compound & symmetry & system & measured & functional & remark & calculated electronic band gap [eV] \\
\hline
orthorhombic nickel silicide (NiSi) & Pmmn & under biaxial strain of -1.2% in the (100) plane & unstrained NiSi (Pnma): band gap 0 eV (a metal, no gap) & SCAN & - & 0.00 \\
SnMgSTe & R3m & -1.5% biaxial strain in the (0001) plane & - & r²SCAN+rVV10 & doubtful: the gap is so narrow that the bands may be crossed or inverted & 0.12 \\
orthorhombic MoSeTe & Pmmn & - & - & DFT-LDA & - & 0.72 \\
hexagonal Ge3Sn3N8 & P-6 & - & - & DFT (PBE) & - & 0.56 \\
GaBNP & P-6m2 & - & - & DFT-LDA & - & 0.15 \\
monoclinic Mg2CuGeO4 & Cm & uniaxial [001] strain of +1.5% & - & DFT-LDA & - & 0.00 \\
rhombohedral Li-Mg-Pt-Ni compound Li2Mg4PtNi & R-3m & - & - & PW91 & - & 0.00 \\
monoclinic scandium indium nitride (Sc2InN3) & C2/m & applied [010]–[001] shear of +3.6% & - & HSE06 hybrid DFT & - & 2.55 \\
Y2Mg3Cd5 & Amm2 & - & - & DFT (PBEsol) & - & 0.00 \\
trigonal indium gallium aluminum phosphide (InGaAlP3) & P3m1 & (0001) biaxial strain, ε_∥ = -3%, ε_⊥ = 0 & - & LAK & - & 1.79 \\
orthorhombic CrSBr & Pmmn & pressure: 6 GPa & CrSBr (Pmmn) at ambient pressure: band gap 1.5 eV (single crystal, direct, approximate value) & DFT (PBEsol) & - & 0.00 \\
hexagonal Ti3C2Si & P63/mmc & under biaxial strain of +3% in the (0001) plane & unstrained Ti3C2Si (P63/mmc): band gap 0 eV (a metal, no gap) & DFT (PBEsol) & - & 0.00 \\
LuNbO4 & P-4m2 & - & - & r2SCAN meta-GGA & - & 1.67 \\
In7N2P3As2 & Cm & -0.5% biaxial strain in the (010) plane & - & DFT-LDA & - & 0.00 \\
tetragonal gallium aluminum nitride (GaAl3N4) & P-4m2 & - & Al0.75Ga0.25N (alloy, wurtzite, P63mc): band gap 5.25 eV (film, 300 K, deep-UV photoluminescence) & HSE06@PBE & - & 4.52 \\
rhombohedral potassium tantalum niobium oxide (K2TaNbO6) & R3m & - & KTa0.5Nb0.5O3 (alloy): band gap 3.6 eV & HSE06@PBE & - & 3.85 \\
tetragonal lead aluminum hafnium oxide (PbAl2HfO6) & I-42m & - & - & HSE06@PBE & - & 3.67 \\
monoclinic tungsten zirconium silicide (W3ZrSi5) & Cm & - & - & TPSS & - & 0.00 \\
orthorhombic sodium gold phosphide (Na2AuP) & Cmcm & uniaxial [001] strain of +0.5% & - & DFT (PBE) & - & 0.33 \\
rhombohedral Ga2TeSe & R3m & - & GaTe0.5Se0.5 (alloy, monoclinic, C2/m): band gap 1.8 eV (nanostructure, photoluminescence) & PBE0@PBE & doubtful: the step to a band edge, which was taken from another method's bands, may not hold here & 1.10 \\
Zr2Al & I4/mcm & -0.5% biaxial strain in the (001) plane & unstrained Zr2Al (phase not stated): band gap 0 eV (metallic, no gap) & WC & - & 0.00 \\
tetragonal lithium indium oxide (LiInO2) & I41/amd & under biaxial strain of -2.4% in the (001) plane & LiInO2 (I41/amd): optical gap 4.0 eV (from a Tauc plot, at an unstated temperature, by diffuse reflectance, on a powder) & DFT (PBE) & - & 1.91 \\
orthorhombic LaBiN2Br2 & Pmm2 & - & - & DFT (PBEsol) & - & 0.00 \\
tetragonal tin tungsten oxide (SnWO5) & I4mm & pressure: 20 GPa & - & r2SCAN meta-GGA & - & 1.26 \\
orthorhombic HfSiO4 & Cmmm & - & HfSiO4 (amorphous): band gap 6.0 eV & AM05 & - & 1.83 \\
RbKMg2F6 & P4/mmm & -2.4% biaxial strain in the (001) plane, other dimensions held & - & HSE06@PBE & - & 9.95 \\
rhombohedral Pt-Cu compound PtCu6 & R-3m & under biaxial strain of -2% in the (0001) plane & - & r2SCAN meta-GGA & - & 0.00 \\
Bi2InSbTe6 & - & sheet, +1% biaxial strain in its plane & - & HSE06 hybrid DFT & - & 1.05 \\
trigonal Nb2S3Se & P3m1 & P3m1 atomic arrangement with 20% mixed pairs & - & vdW-DF-C09 & - & 0.00 \\
KLiMn3O6 & C2 & at 4 GPa & - & PBE+U & - & 1.21 \\
trigonal SnSi5C6 & P31m & - & - & PBE0@PBE & - & 3.95 \\
trigonal VMoSe2Te2 & P3m1 & - & - & vdW-DF-cx & - & 0.00 \\